beta-Na2S2 by rVV10 -> V/N 21.9 Å³ per atom; vs measured: Na2S2 (R-3m): volume 26.23 Å³/atom (diffraction)
matlockite-type BiOI by hybrid DFT (HSE06) (remark: it relaxed far from the starting structure) -> a 3.982 Å, length of lattice vector c 11.089 Å; vs measured: a = 3.999, c = 9.167 Å (powder XRD)
zinc blende GaAs in F-43m by DFT-PBEsol -> V/N 22.7 Å³ per atom; vs measured: volume 22.59 Å³/atom (diffraction)
Ba-I by DFT (r2SCAN) -> elastic stiffness c33 12.7 GPa, elastic stiffness c44 9.0 GPa, elastic stiffness c66 9.0 GPa; vs measured: C44 9.5 GPa (single crystal)